Simulation summary

hexagonal NaNbO2 (0001) surface (space group P6_3/mmc) | r²SCAN | ionization energy 2.73 eV
tetragonal Y3NiSb3 (space group P4/nmm) | r²SCAN | density 6.27 g/cm³ | cohesive energy 4.70 eV/atom | states at Fermi level 0.203 per eV per atom
rhombohedral Ti3WRu3 (space group R-3) | r²SCAN | net magnetic moment 0.00 μB/atom
TiFeSb (space group F-43m), (100) surface | r²SCAN | surface energy 1.60 J/m2
orthorhombic NiGa2 (space group Pmm2) | r²SCAN | formation energy -0.34 eV/atom
HgF2·H2O (space group P4/nmm) | r2SCAN+rVV10 | net magnetic moment 0.00 μB/atom
orthorhombic samarium(III) iodide (space group Cmcm) | r2SCAN+rVV10 | shear modulus 12 GPa | Young's modulus 31 GPa
rhombohedral antimony(III) sulfide (space group R-3m) | HSE | computed least direct gap 0.83 eV | computed band gap with spin-orbit coupling 0.73 eV; vs expt.: Sb2S3 (Pnma): smallest direct gap 1.72 eV (single crystal, optical absorption); Sb2S3 (antimonite, Pnma): band gap 1.7 eV
rhombohedral dysprosium(III) oxide (space group R-3c) | r²SCAN | shear modulus 67 GPa | Young's modulus 177 GPa; vs expt.: Dy2O3 (Ia-3): shear modulus 65 GPa (ceramic, 298 K, extrapolated to zero porosity), Young's modulus 160 GPa (ceramic)
rhombohedral CaZnO2 (space group R-3m) | HSE | net magnetic moment 0.00 μB/atom
hexagonal Zr5Sn3N (space group P6_3/mcm) | r²SCAN | density 7.68 g/cm³ | energy above competing phases -18 meV/atom | cohesive energy 5.73 eV/atom | states at Fermi level 0.50 per eV per atom
hexagonal BaAlSi (space group P6_3/mmc) | r²SCAN | formation energy -0.47 eV/atom
Cs2Ba2SrO4 (space group P3m1) | r2SCAN+rVV10 | volume 23.2 Å³/atom
rhombohedral MgHfF6 (space group R-3) | a hybrid's calculation of manganese's light (HSE06 ΔSCF on r2SCAN+U's structure, scaled to measurement) | energy of Mn²⁺'s emission 2.2 eV
orthorhombic GeMo2O8 (space group Pnnm) | HSE | net magnetic moment 0.00 μB/atom
cubic GdAl2 (311) surface (space group Fd-3m) | r²SCAN | surface energy 1.34 J/m2
triclinic (H3O)Ti2O3(HF)F3·2H2O (space group P-1) | HSE | computed band gap 3.75 eV
trigonal Pd3AgAu5 (space group P31m) | r²SCAN | net magnetic moment 0.00 μB/atom
Nd3Ni7B2 (space group P63/mmc) | r²SCAN (remark: 4f moments left out) | net magnetic moment 0.00 μB/atom
monoclinic RuSbS (space group P2_1) | r2SCAN+rVV10 | density 7.68 g/cm³ | energy above competing phases 41 meV/atom | cohesive energy 4.70 eV/atom; vs expt.: RuSbS (arsenopyrite type, P21/c): density 7.76 g/cm³ (298 K, X-ray density)
triclinic TcSi23O44(BO3) (space group P1) | r²SCAN | shear modulus 40 GPa | Young's modulus 88 GPa
TlBi5B10O24 (space group P21), (100) surface | HSE06, as a correction to r2SCAN+rVV10 | ionisation energy by HSE06 8.87 eV
tetragonal Pb3Hf5Si8O32 (100) surface (space group P-4m2) | HSE06, as a correction to r2SCAN+rVV10 | ionisation energy by HSE06 9.02 eV | electron affinity by HSE06 at the most stable face 5.91 eV
trigonal Ta4Au2C3 (0001) surface (space group P-3m1), slab: large | r²SCAN | adsorption energy of F by r2SCAN -0.02 eV